Benchmark for Cs4Au7Sn2 (R-3m)

### Volume
| source | value | notes |
|---|---|---|
| experiment | 30.41 Å³/atom | diffraction |
| PET-OMat-S (machine-learned potential) | 33.06 Å³/atom | calculated |
| DFT (PBEsol) | 30.59 Å³/atom | calculated |
| DFT (r2SCAN) | 31.57 Å³/atom | calculated |
| DFT (PBE) | 32.91 Å³/atom | calculated |

### Lattice constant a
| source | value | notes |
|---|---|---|
| experiment | 6.844 Å | structure determination |
| DFT (PBEsol) | 6.852 Å | calculated |
| DFT (r2SCAN) | 6.931 Å | calculated |

### Lattice constant c
| source | value | notes |
|---|---|---|
| experiment | 29.233 Å | diffraction |
| DFT (PBEsol) | 29.29 Å | calculated |
| DFT (r2SCAN) | 29.68 Å | calculated |